Simulation summary

Crystal & Symmetry & System & Theory & Calculated minimum direct band gap [eV] & experiment \\
\hline
Ge$_{2}$N$_{2}$O & Cmc2$_{1}$, #36 & - & LDA & 2.931 & - \\
lead metastannate & Pm$\bar{3}$m, #221 & 20 GPa & vdW-DF-cx & 3.028 & PbSnO3 (Fd-3m) at ambient pressure: band gap = 2.8 eV (powder, UV-vis diffuse reflectance) \\
In$_{2}$AlP$_{2}$As & Imm2, #44 & - & LDA (VWN) & 0.856 & - \\
Sn$_{2}$GeSi$_{3}$N$_{8}$ & Pm, #6 & ε$_{biax}$ = +0.5% in the (001) plane & HSE06@PBE & 3.416 & - \\
InAgK$_{2}$Cl$_{6}$ & No. 225 & - & HSE06@PBE & 2.225 & - \\
WSeTe & - & sheet & HSE06 & 1.679 & - \\
Ga4Al2P3Sb3 & P-4m2 & +1.2% uniaxial strain along [110] & HSE06@PBE & 0.827 & - \\
BiSb$_{3}$Se$_{4}$Te$_{2}$ & Pm, #6 & ε$_{biax}$ = +1.6% in the (001) plane & PBE+D3(BJ) & 0.200 & - \\
Sc2PbTe4 & Pnma & - & r2SCANh & 1.585 & - \\
GaAlAs$_{2}$ & P3m1, #156 & using the GaAlP$_{2}$ cell parameters & rSCAN & 1.782 & - \\
GeSiO4 & C2 & - & HSE06@PBE & 6.228 & - \\
TiSnS$_{4}$ & P$\bar{3}$m1, #164 & +2.4% biaxial strain in (0001), no Poisson relaxation & PBE+D3(BJ) & 0.418 & - \\
GeBiSbTe4 & R3m & - & rev-vdW-DF2 & 0.365 & GeBiSbTe4 (trigonal, R-3m): band gap = 0.2 eV \\
tetragonal double perovskite Sr2CdWO6 & - & - & PBE0@PBE & 5.625 & - \\
InGaN$_{2}$ & P3m1, #156 & uniaxial strain ε = -4.5% along [1$\bar{1}$00] & r2SCAN & 0.511 & In0.5Ga0.5N (alloy, wurtzite, P63mc): band gap = 1.75 eV (film, 295 K, optical absorption) \\
sodium indate & R$\bar{3}$m, #166 & - & WC & 0.953 & NaInO2 (rhombohedral delafossite, R-3m): band gap = 3.9 eV (powder, diffuse reflectance spectroscopy) \\
AlIn$_{3}$N$_{4}$ & Cm, #8 & ε$_{biax}$ = -0.75% in the (010) plane & PW91 & 0.513 & - \\
HfTiO4 & P-421m & - & PBEsol & 2.441 & - \\
WMoTe$_{4}$ & - & 2D form & r2SCAN & 1.121 & - \\
Pb$_{2}$B$_{2}$O$_{5}$ & P$\bar{1}$, #2 & - & HSE06@PBE & 3.992 & - \\
Mg$_{2}$SnSiO$_{6}$ & R3, #146 & - & PBE+U & 3.488 & - \\
Hf$_{2}$ZrTiO$_{8}$ & Pmm2, #25 & ε$_{biax}$ = +2% in the (001) plane & r2SCANh & 4.783 & - \\
chromium trioxide & Ama2, #40 & uniaxial strain ε = +1% along [100] & LDA & 1.875 & unstrained CrO3 (Ama2): optical gap = 2.0 eV (crystalline) \\
AlGaN$_{2}$ & P4/mmm, #123 & uniaxial strain ε = -0.5% along [110] & PBE & 2.301 & - \\